Computed values

HSEsol predicts that LiMg₂AlTe₄ (I4̄) has a calculated min. direct gap of 3.03 eV and a theoretical density of 3.97 g/cc. HSE06 hybrid DFT gives Ra2BiTaO6 (R3) a calculated min. direct gap of 5.29 eV, a theoretical density of 8.56 g/cc and a decomposition energy ΔEd (compound minus competing phases) of 79 meV/atom. HSE06 hybrid DFT gives Hf2IBr3 (Cm) a calculated bandgap of 1.20 eV. r2SCAN meta-GGA predicts that ScTiBe₂Si₂ (P3̄m1) has a shear modulus of elasticity of 95 GPa and an elastic modulus of 226 GPa. r²SCAN+rVV10 predicts that CrVO₃ (P1) has a calculated bandgap of 0.28 eV. PBEsol+U+V (U and V by linear response) predicts that CoCrO(PO₄) (C2/c) (element: Cr) has a highest PBEsol+U+V on-site magnetic moment of 2.62 μ_B. r²SCAN+U gives chromium(IV) oxide (C2/m) an atomic volume of 10.0 Å^3/atom. Measurements on CrO2 (P42/mnm) find a volume of 9.50 Å³/atom (diffraction). r2SCAN meta-GGA gives Pt₂SeBr₂ (C2/c) a formation energy per atom of -0.35 eV per atom. G0W0 with the Wannier-Mott model (from r²SCAN) predicts that Sr₂H₃Br (P3̄m1) has a lowest direct exciton energy (G0W0+BSE) of 3.88 eV. GGA-PBE gives Ti₄Re (I4/m) a shear modulus of elasticity of 59 GPa and an elastic modulus of 155 GPa. r²SCAN+rVV10 gives HgCdSe2 (I-42d) a formation energy per atom of -0.47 eV per atom. r2SCAN meta-GGA gives calcium carbonate (P4₁) a theoretical density of 2.74 g/cc, a decomposition energy ΔEd (compound minus competing phases) of 61 meV/atom and an E_coh of 6.02 eV per atom. Experiment gives CaCO3 (R-3c) a cohesive energy of 2850 kJ/mol (standard enthalpy of atomization). Experiment gives CaCO3 (calcite, R-3c) a density of 2.72 g/cm³ (specific gravity). a learned potential, which relaxed it where DFT didn't gives AlSeI (P3m1) a V (MLIP-relaxed) of 26.21 Å^3/atom, a formation energy E_f from a purely MLIP-based relaxation of -0.887 eV per atom and an energy above the convex hull after relaxation with a machine-learned potential alone of 84 meV/atom. r2SCAN meta-GGA predicts that CuAuO2 (P21/c) has a magnetic moment per atom of 0.00 μ_B/atom. GGA-PBEsol gives Ba2ZnWO6 (R-3m) a formation energy per atom of -2.51 eV per atom. PBE+U gives Co2CrBr6 (Pnnm) a theoretical density of 4.36 g/cc. r2SCAN meta-GGA predicts that potassium peroxodisulfate (P1̄) has a formation energy per atom of -1.58 eV per atom. As measured, it has a formation enthalpy of -1918 kJ/mol (triclinic, 298 K). r2SCAN meta-GGA predicts that calcium superoxide (Cmmm) has a theoretical density of 2.53 g/cc, a decomposition energy ΔEd (compound minus competing phases) of 163 meV/atom and an E_coh of 3.83 eV per atom. r²SCAN+rVV10 predicts that rock-salt CsH (Fm-3m) has a formation energy per atom of -0.29 eV per atom. In the lab, CsH (Fm-3m) shows a formation enthalpy of -13.5 kcal/mol (rock-salt). r2SCAN meta-GGA gives ordered Ba₀.₅Sr₀.₅Cd₂ (Imm2) a magnetic moment per atom of 0.00 μ_B/atom. r2SCAN meta-GGA gives Mg₃Co₅Ni₄B₆ (P2) an atomic volume of 9.8 Å^3/atom. r²SCAN+rVV10 gives RbPbSb (Pnma) a formation energy per atom of -0.42 eV per atom. GGA-PBE gives Pu₃Hf₆C₅ (R3̄m) a formation energy per atom of -0.62 eV per atom. r²SCAN+U+rVV10 gives vanadous chloride (P3̄1c) a magnetic moment per atom of 0.00 μ_B/atom. r2SCAN meta-GGA gives NaMnTiF₆ (P3̄1c) a formation energy per atom of -3.24 eV per atom. r²SCAN+D4 predicts that (S₃F₃)(AsF₆) (Cm) has an atomic volume of 16.3 Å^3/atom. r2SCAN meta-GGA predicts that MoKrCl₃ (P6₃/mmc) has a magnetic moment per atom of 0.00 μ_B/atom. HSE06 hybrid DFT predicts that CrVO4-type thallic phosphate has a magnetic moment per atom of 0.00 μ_B/atom. r²SCAN+rVV10 gives InSbS₃ (Pnma) an energy change ΔE on losing sulfur as a solid of 0.57 eV per S atom and a mass fraction released as S in the first step of 14.5 %. r²SCAN+U gives Li₆CuFe₂O₁₀ (P1̄) a site magnetic moment (max.) of 1.96 μ_B, a volume magnetization μ0M of 0.27 T and an E(lowest non-FM order) − E(FM) of 1 meV per magnetic atom. r2SCAN meta-GGA gives Mn₂Fe₂Ge (Cmcm) a formation energy per atom of -0.05 eV per atom. r2SCAN meta-GGA predicts that Cs₂LiVO₄ (F4̄3m) has a magnetic moment per atom of 0.00 μ_B/atom.